Formula; Symmetry; Case; Method; Volume [Å3/atom]; experiment
hexagonal close-packed Y; -; under an applied pressure of 4.5 GPa; PW91; 29.6; Y (P63/mmc) at ambient pressure: volume 33.79 Å³/atom (diffraction)
cuprite (Cu2O); -; -; SevenNet-l3i5 (machine-learned potential); 13.1; volume 12.96 Å³/atom (diffraction)
Rb; Im-3m; at 6 GPa; PBE; 46.5; Rb (Im-3m) at ambient pressure: volume 88.23 Å³/atom (77 K, diffraction)
tetragonal SiS2; -; biaxially strained by -1.5% in the (001) plane; PET-OMat-S (machine-learned potential); 22.9; unstrained SiS2 (I-42d): volume 21.34 Å³/atom (diffraction)